First-principles data

crystal	space group	system	measured	method	remark	result
zinc metatitanate	Imma	-	-	LDA	doubtful	CBM effective mass 0.77 m₀
Au2CuIn	P3m1	-	-	SevenNet-l3i5 (machine-learned potential)	-	E_f 0.1 eV atom⁻¹
Hf2MoN3	P-3m1	on the lattice of Ti2MoN3	-	r²SCAN	-	calculated energy band gap 0.0 eV
MnRuCo2Pb2	P-3m1	+1.5% uniaxial strain along [1-100]	-	PBE	-	cell volume per atom 16 Å3/atom
ordered IrNiGe0.5Si0.5	P3m1	-	-	PBE	-	calculated energy band gap 0.0 eV
NbHfO4	Cmmm	-	-	MACE-MPA-0 (machine-learned potential)	-	modulus of rigidity (Hill average) 74.13 GPa; VRH-averaged elastic modulus E 199.0 GPa; Voigt-Reuss-Hill Poisson ratio ν_VRH 0.342; polycrystalline P-wave velocity 6.466 km s⁻¹; transverse acoustic velocity vT in polycrystalline form 3.168 km s⁻¹; elastic-constant Debye temperature TD 455.6 K
beta-silicon carbide	-	-	Debye temperature 1200 K (3C, 300 K); SiC (phase not stated): transverse speed of sound 7.43 km/s (ultrasonic)	Tersoff (force field)	-	transverse acoustic velocity vT in polycrystalline form 7.511 km s⁻¹; elastic-constant Debye temperature TD 1130 K
AuPdSn2	P-31m	at 6 GPa	-	PBEsol	doubtful	electronic DOS in a window of about ±0.4 eV centered on the Fermi energy 0.331 states/eV per atom
PtSb	P63/mmc	on the lattice of PtBi	-	WC	-	electronic DOS in a window of about ±0.2 eV centered on the Fermi energy 0.512 states/eV per atom; ⟨vF⟩ 7.709 10⁵ m/s
hexagonal yttrium orthoferrite	P6_3/mmc	no spin	YFeO3 (Pnma): band gap 2.6 eV	HSEsol	-	calculated energy band gap 0.0 eV
Co6ZrSiGe5	P-6m2	-	-	rev-vdW-DF2	-	calculated energy band gap 0.0 eV
Ca5OS4	I4/mmm	-	-	SevenNet-l3i5 (machine-learned potential)	-	E_f -2.2 eV atom⁻¹
zinc-blende AlAs	F-43m	-3% biaxial strain in the (001) plane	unstrained AlAs (F-43m): volume 22.67 Å³/atom (diffraction)	PET-OMat-S (machine-learned potential)	-	cell volume per atom 23 Å3/atom
ordered Ga0.625Al0.375S	P3m1	-	-	PET-OMat-S+D3(BJ) (machine-learned potential)	-	E_f -0.8 eV atom⁻¹
ordered In0.5Ga0.5N	P3m1	-	In0.5Ga0.5N (alloy, wurtzite, P63mc): band gap 1.75 eV (film, 295 K, optical absorption)	HSE06@PBE	-	calculated energy band gap 1.3 eV
ordered Si0.5Sn0.5	P6_3mc	-	-	r²SCAN	-	lowest Γ-point phonon frequency excluding acoustic modes (imaginary reported as negative) 52.71 cm⁻¹
Ti2N2O	I4/mmm	-	-	r²SCAN	-	calculated energy band gap 1.0 eV
copper(II) bromide	P-3m1	-	-	r²SCAN+rVV10	-	lowest Γ-point phonon frequency excluding acoustic modes (imaginary reported as negative) -72.23 cm⁻¹
ordered Sn0.25Ge0.625Si0.125	I-42m	+1% biaxial strain in the (001) plane	-	PBEsol	-	lattice parameter a 5.909 Å; lattice constant c 11.68 Å; mass density 5.120 g/cm³; average nearest-neighbor distance 2.501 Å; smallest first-neighbour distance of silicon 2.451 Å; longest Si–X distance (X = first-shell neighbor) 2.451 Å
InBN2	Cm	+3% uniaxial strain along [010]	-	r²SCAN	-	longest N–X distance (X = first-shell neighbor) 1.570 Å; average lateral strain -0.612 %
Zr4CrN5	I4/m	-	-	r²SCAN	-	cell volume per atom 12 Å3/atom
Sc3InN4	P2/m	-	-	mBJ	-	calculated energy band gap 1.6 eV
tetragonal PbTiO3	P4mm	-3% biaxial strain in the (001) plane	unstrained PbTiO3 (P4mm): electronic permittivity 7 (300 K), refractive index 2.668 (ceramic, at 633 nm)	PBEsol	-	lowest Γ-point phonon frequency excluding acoustic modes (imaginary reported as negative) 101.5 cm⁻¹; average high-frequency dielectric constant 6.586; mean long-wavelength refractive index 2.566; optical anisotropy Δn (ne − no) -0.078
Sc2Tl	P6_3/mmc	-	-	PBE	-	E_f -0.3 eV atom⁻¹